First-principles data

Task: estimate the r2SCAN-L result for trigonal InMgCa (space group P31m).
Answer: N(E) within ~0.4 eV of E_F 0.578 states/eV per atom

Task: estimate the rVV10 result for an atomically thin sheet of orthorhombic BiZnCu (space group Cmcm) (2-layer slab).
Answer: N(E) within ~0.2 eV of E_F 0.283 states/eV per atom

Q: What does DFT (r2SCAN) give for cubic SnPdScLi(110) (space group F-43m) (thickness t = 11.4 Å)?
A: The mean NN distance is 2.704 angstrom, the extent of the slab's atomic coordinates along the surface normal is 12.02 angstrom and the shortest interatomic distance is 2.620 angstrom.

When ScNiGa2 (Cmcm) is measured, the volume is 15.59 Å³/atom (diffraction).
Q: What does SevenNet-l3i5 (machine-learned potential) give for ScNiGa2 (space group Cmcm)?
A: The volume per atom is 15.7 Å³/atom.

Task: estimate the OFR2 result for a substitutional P impurity at the C site (P_C) in orthorhombic ScB2C (space group Pmma) (1-in-8 replacement).
Answer: N(E) within ~0.4 eV of E_F 0.235 states/eV per atom

Q: What does DFT (r2SCAN) give for Al substituting for Hg in Mg2HgZnTe4 (space group P-4m2) (1 in 4)?
A: The lattice parameter a is 4.557 angstrom, the unit-cell parameter c is 12.64 angstrom, the avg. dopant–NN distance (4 neighbors) is 2.644 angstrom and the relative change in volume per atom is -0.264 %.

Q: What does LDA+U give for monoclinic Ti3Pb2O8(110) (space group C2/m) (thickness t = 10.6 Å) (remark: doubtful: it includes the strain energy of another functional's geometry)?
A: The surface formation energy is 0.87 J m-2.

Q: What does AM05 give for a substitutional Cd impurity at the Ga site (Cd_Ga) (site 1 of 4) in rhombohedral Ga4InNAs4 (space group R3m) (1-in-16 replacement) (remark: doubtful)?
A: The total spin magnetic moment of the cell is 0.000 Bohr magnetons and the maximum local spin moment is 0.000 Bohr magnetons.

Task: estimate the r2SCAN+rVV10 result for trigonal CdTlSbBr6 (space group P312).
Answer: calculated energy gap 2.72 eV

Task: estimate the r2SCAN+SOC result for a substitutional Te impurity at the Zn site (Te_Zn) in wurtz-stannite ZnCu2SiS4 (1-in-4 replacement) (remark: doubtful: it includes the strain energy of another functional's geometry).
Answer: substitution energy E_sub 3.69 eV

Task: estimate the optPBE-vdW result for monoclinic IrPTe(001) (space group P2_1/c) (thickness t = 12.1 Å).
Answer: calculated lowest direct bandgap 0.245 eV

Task: estimate the PET-OMat-S (machine-learned potential) result for monoclinic YLaNa2TeS3 (space group Pm).
Answer: Hill shear modulus 18.96 GPa, E_VRH 47.99 GPa, highest Γ-point phonon frequency of the simulation cell 246.5 cm⁻¹, E_mix (ref. Na2LaYS4 and Na2LaYTe4, both P2/m) 36.88 meV/atom, VRH Poisson's ratio 0.265 and polycrystalline longitudinal elastic wave velocity v_l 3.925 km s⁻¹

Q: What does DFT (PBEsol) give for the (100) surface of Ni5Al3 (space group Pbam) (4.9 Å film)?
A: The work function is 4.56 eV.

Task: estimate the PBEsol+D3(BJ) result for a neutral Al vacancy defect (Vac_Al) (site 1 of 7) in monoclinic Al7P5As2 (space group Cm) (supercell of 42 atoms) (remark: doubtful: the moment doesn't fit the electron count, so bands are partly filled on this k-mesh).
Answer: total spin magnetic moment of the cell 2.306 Bohr magnetons and maximum local spin moment 0.199 Bohr magnetons

Task: estimate the hybrid DFT (HSE06) result for a substitutional W impurity at the Mo site (W_Mo) (next to 9 Ge) in monoclinic Mo3TaGe7Si (space group Pm) (1-in-6 replacement).
Answer: N(E) within ~0.4 eV of E_F 0.167 states/eV per atom

Task: estimate the DFT (PBEsol) result for monoclinic Pd5Pt (space group C2/m).
Answer: volume per atom 14.6 Å³/atom

Task: estimate the sX-LDA result for a (100) film of BaZrN2 (about 10 Å thick).
Answer: calculated lowest direct bandgap 1.704 eV

Task: estimate the r2SCAN+rVV10 result for the (001) surface of Co2Pt2Ni5 (space group C2/m) (10.8 Å film).
Answer: N(E) within ~0.2 eV of E_F 0.957 states/eV per atom, spin polarisation in the vicinity of the Fermi level -69.11 % and maximum local spin moment 2.233 Bohr magnetons

Task: estimate the MS1 result for a substitutional Co impurity at the Ni site (Co_Ni) in monoclinic NiLi2O3 (space group C2/m) (1-in-12 replacement).
Answer: calculated max. energy gap near E_F 1.160 eV and calculated highest occupied to lowest unoccupied eigenvalue gap 1.160 eV

Q: What does hybrid DFT (HSE06) give for orthorhombic Rh3Mg2Si(010) (space group Cmmm) (thickness t = 6.3 Å)?
A: The work function is 4.44 eV.

Q: What does GFN1-xTB (tight binding) give for monoclinic W3Se5Te (space group Cm) (remark: doubtful: it relaxed to a cell whose proportions differ from the given one's by over 8%)?
A: The harmonic mean of the directional hole effective masses is 0.508 mₑ and the highest Γ-point phonon frequency of the simulation cell is 306.2 cm⁻¹.

Task: estimate the PET-OMat-S (machine-learned potential) result for tetragonal Sn2CdZnPb4Te8 (space group I4/mmm).
Answer: Debye temperature from elastic constants 160.7 K

Task: estimate the hybrid DFT (HSE06) result for hexagonal PtZrSi(10-10) (space group P6_3mc) (thickness t = 3.6 Å) (remark: doubtful: it includes the strain energy of another functional's geometry).
Answer: surface formation energy 2.28 J m-2

Q: What does HSE06+D3(BJ) give for Zr2TiVTe8 (space group C2/m)?
A: The calculated energy gap is 0.00 eV.

Task: estimate the hybrid DFT (HSE06) result for tetragonal ZnAu5Sr(100) (space group I-4m2) (thickness t = 10.7 Å).
Answer: calculated energy gap 0.00 eV

Task: estimate the N12-SX result for hexagonal Zn3YMg3 (space group P6_3/m).
Answer: calculated energy gap 0.00 eV

Q: What does vdW-DF-cx give for a substitutional Co impurity at the Ag site (Co_Ag) in rhombohedral AgNCO (space group R-3) (1-in-6 replacement)?
A: The total spin magnetic moment of the cell is 2 Bohr magnetons and the maximum local spin moment is 1.900 Bohr magnetons.

Task: estimate the WC result for the (010) surface of SrLaCuTe3 (space group P21/m) (4.4 Å film).
Answer: ionization energy 5.00 eV

Q: What does PET-OMat-S (machine-learned potential) give for a substitutional Au impurity at the Ir site (Au_Ir) in tetragonal IrLaCaSr2 (space group P4/mmm) (1-in-6 replacement)?
A: The substitution energy E_sub is -0.46 eV.

Q: What does optB88-vdW give for hexagonal Al3RhMg3Si2(10-10) (space group P-62m) (thickness t = 11.6 Å)?
A: The N(E) within ~0.2 eV of E_F is 0.325 states/eV per atom.

Task: estimate the PET-OMat-S (machine-learned potential) result for orthorhombic CuPtCeLaMg4 (space group Amm2).
Answer: Hill shear modulus 27.10 GPa, E_VRH 69.36 GPa, highest Γ-point phonon frequency of the simulation cell 252.1 cm⁻¹, E_mix (ref. Mg4La2PtCu and Mg4Ce2PtCu, both Amm2) -5.242 meV/atom, VRH Poisson's ratio 0.280 and polycrystalline longitudinal elastic wave velocity v_l 3.930 km s⁻¹

Q: What does SG4 give for the neutral H interstitial (H_i) in monoclinic Ru2Mg2P (space group C2/m) (supercell of 30 atoms)?
A: The N(E) within ~0.4 eV of E_F is 0.376 states/eV per atom.